Within Boltzmann equation in the hybrid HSE06, ZnThN₂ [R3̄m, no. 166] (temperature: 300) is found to have an average lattice thermal conductivity at room temperature from the Boltzmann transport equation (HSE06) of 21.63 W m⁻¹ K⁻¹, a lowest directional lattice thermal conductivity at room temperature from the Boltzmann transport equation with HSE06 of 20.95 W m⁻¹ K⁻¹, a ratio of largest to smallest principal lattice thermal conductivity at room temperature from the phonon Boltzmann equation at the HSE06 level of 1.10, an average phonon linewidth-to-frequency ratio at room temperature from the Boltzmann transport equation with HSE06 of 1.68 % and a κ_C/(κ_P + κ_C) at room temperature (phonon BTE, HSE06) of 0.55 %.

SrV₄O₉ [P4/n, no. 85] (temperature: 300) was studied in Boltzmann equation in the hybrid HSE06 (remark: without scattering by spins), where its average lattice thermal conductivity at room temperature from the Boltzmann transport equation (HSE06) equals 6.16 W m⁻¹ K⁻¹, its lowest directional lattice thermal conductivity at room temperature from the Boltzmann transport equation with HSE06 equals 2.94 W m⁻¹ K⁻¹ and its ratio of largest to smallest principal lattice thermal conductivity at room temperature from the phonon Boltzmann equation at the HSE06 level equals 2.64.

Within Boltzmann equation in the hybrid HSE06, half-Heusler NbFeSb (temperature: 300) is found to have an average lattice thermal conductivity at room temperature from the Boltzmann transport equation (HSE06) of 33.18 W m⁻¹ K⁻¹, a lowest directional lattice thermal conductivity at room temperature from the Boltzmann transport equation with HSE06 of 33.18 W m⁻¹ K⁻¹, a ratio of largest to smallest principal lattice thermal conductivity at room temperature from the phonon Boltzmann equation at the HSE06 level of 1.00, an average phonon linewidth-to-frequency ratio at room temperature from the Boltzmann transport equation with HSE06 of 0.48 % and a κ_C/(κ_P + κ_C) at room temperature (phonon BTE, HSE06) of 0.45 %. When NbFeSb (F-43m) is measured, the thermal conductivity is 17 W/(m K) (polycrystal, 295 K).

Within Boltzmann equation in the hybrid HSE06, wurtzite AlN [P6₃mc, no. 186] (temperature: 300) is found to have an average lattice thermal conductivity at room temperature from the Boltzmann transport equation (HSE06) of 332.96 W m⁻¹ K⁻¹, a lowest directional lattice thermal conductivity at room temperature from the Boltzmann transport equation with HSE06 of 311.84 W m⁻¹ K⁻¹, a ratio of largest to smallest principal lattice thermal conductivity at room temperature from the phonon Boltzmann equation at the HSE06 level of 1.10, an average phonon linewidth-to-frequency ratio at room temperature from the Boltzmann transport equation with HSE06 of 0.20 % and a κ_C/(κ_P + κ_C) at room temperature (phonon BTE, HSE06) of 0.00 %. Measurements on it find a thermal conductivity of 285 W/(m K) (300 K).